PET-MAD-S 1.6 (machine-learned potential) gives beta-tungsten carbide a volume of 10.3 Å³/atom. As measured, WC (P-6m2) has a volume of 10.32 Å³/atom (diffraction).
DFT (PBEsol) gives C2Ga2HfV3 (space group P3m1, no. 156) a density of states within about 0.2 eV of the Fermi level of 0.524 states/eV per atom.